DFT results

Formula  Symmetry  System  Method  Remark  Result  expt.
Cu2InGaS4  I-4  +1.5% uniaxial strain along [110]  PET-OMAD-S (machine-learned potential)  -  E_strain 1.004 meV per atom; uniaxial stress (+ tensile, − compressive) 1.125 GPa  -
MnMoS4  P2/m  -  TM  -  DOS within ~0.4 eV of E_F 0.586 states/eV per atom; spin polarisation in the vicinity of the Fermi level -1.14 %; highest spin moment of any atom 2.978 Bohr magnetons  -
Pb3SSe2  P-3m1  -  rSCAN  -  V/N 28.4 Å³/atom  -
monoclinic Cs1 Hf1 Li2 Rb1 Se4  P2, No. 3  -  DFT-r2SCAN  -  frequency of the lowest Γ-point optical mode (negative values denote imaginary frequencies) 23.80 cm-1  -
trigonal C3 N3 Nb4 Ta2  P3m1, No. 156  -  DFT-r2SCAN  -  DOS within ~0.4 eV of E_F 0.376 states/eV per atom  -
B2 VRu  -  ε_biax = +3% in the (110) plane  DFT-PBEsol  -  V/N 13.5 Å³/atom  unstrained VRu (Pm-3m): volume = 13.50 Å³/atom (diffraction)
tetragonal Ag2 Ca1 Ge2  I4/mmm, No. 139  -  WC  -  DOS within ~0.2 eV of E_F 0.299 states/eV per atom  -
tetragonal ordered Mg₀.₅Zn₀.₅Se  I-42d, No. 122  -  DFT-PBEsol  -  calculated bandgap 1.87 eV  -
cubic Cd1 La3 O1  Pm-3m, No. 221  -  SevenNet-l3i5 (machine-learned potential)  -  V/N 27.3 Å³/atom  -
rhombohedral Ba2 Br6 K1 Na1  R3, No. 146  ε_biax = +1.5% in the (0001) plane  DFT-r2SCAN  -  static ε_r 6.0  -
WPt8  I4/mmm  -  DFT-r2SCAN  -  V/N 15.3 Å³/atom  -
trigonal F6 In1 Na1 Sn1  P312, No. 149  -  DFT-r2SCAN  doubtful: two programs disagree under PBEsol  unit cell dimension c 5.574 Å  -